Compound	Space group	Case	observed	Functional	Remark	Result
monoclinic MnFeCo₂Pt₆	No. 11	-	-	DFT (PBEsol)	not the ground state	net magnetic moment μ 1.23 μB/atom
cubic TiAg	No. 221	-	TiAg (P4/nmm): formation enthalpy -3.199 kJ/mol (powder, direct synthesis calorimetry)	RPA@PBEsol	doubtful: it includes the strain energy of another functional's geometry	ΔEf 0.13 eV per atom
PbTe	Pm-3m	at 1.5 GPa	PbTe (Fm-3m) at ambient pressure: volume 33.36 Å³/atom (120 K, diffraction)	r2SCAN meta-GGA	-	volume 30.6 Å³ per atom
Ir4Mn	C2/m	at 8 GPa	-	r2SCAN meta-GGA	-	electronic density of states near the Fermi level (within about 0.4 eV) 0.775 states/eV per atom; largest single-site spin moment (m_max) 3.458 Bohr magnetons
cubic Cs₂LiBiCl₆	No. 225	-	-	PET-OMAD-S (machine-learned potential)	-	incompressibility 22 GPa
Ta2P3	C2/m	-	-	r²SCAN+rVV10	-	electronic density of states near the Fermi level (within about 0.2 eV) 0.456 states/eV per atom
tetragonal RuAl₂	No. 139	uniaxially strained by +2% along [110]	unstrained RuAl2 (Fddd): band gap 0.3 eV (polycrystal, 95% dense, Arrhenius fit of resistivity above 500 K)	DFT (PBEsol)	-	calculated band gap 0.00 eV
triclinic C₆H₆Ga₂F₂O₄	No. 2	-	-	r²SCAN+D4	-	static dielectric constant κ 4.4
rhombohedral MgVO₃	No. 148	spin polarization neglected	MgVO3 (Cmmm): volume 13.88 Å³/atom (diffraction)	HSE06 hybrid DFT	-	volume 9.8 Å³ per atom
monoclinic AlB₂N₃	No. 8	at 1.5 GPa	-	HSE06@PBE	-	calculated band gap 3.66 eV
CrFe5Pd2	I4/mmm	-	-	v2-sregTM	doubtful	electronic density of states near the Fermi level (within about 0.2 eV) 0.858 states/eV per atom; DOS spin polarization near EF -29.64 %; largest single-site spin moment (m_max) 2.446 Bohr magnetons
tetragonal Sr₄CuAuBi₂	No. 123	-	-	optB88-vdW	-	volume 31.4 Å³ per atom
trigonal Cd₂Hg₂STe₃	No. 156	biaxially strained by +0.5% in the (0001) plane	-	rev-vdW-DF2	-	strain energy Es 0.330 meV atom⁻¹; average in-plane stress (tensile positive) 0.328 GPa
monoclinic C₈H₄P₂	No. 14	-	-	HSE06+D3	-	density 1.272 g/cm3; average nearest-neighbor distance ⟨dNN⟩ 1.241 Å; length of lattice vector a 4.440 Å; cell length b 7.847 Å; c lattice constant 12.50 Å; β angle of the conventional unit cell 103.6 °
trigonal RaSb₂O₆	No. 162	-	-	PET-MAD-S 1.6 (machine-learned potential)	-	G_VRH 42.83 GPa; E_Hill 110.4 GPa; single-crystal elastic constant C11 189.0 GPa; single-crystal elastic constant C12 87.86 GPa; single-crystal elastic constant C13 52.06 GPa; single-crystal elastic constant C33 91.99 GPa
trigonal Pt₂ZnGe₂	No. 164	at 8 GPa	-	HSE06 hybrid DFT	-	volume 16.0 Å³ per atom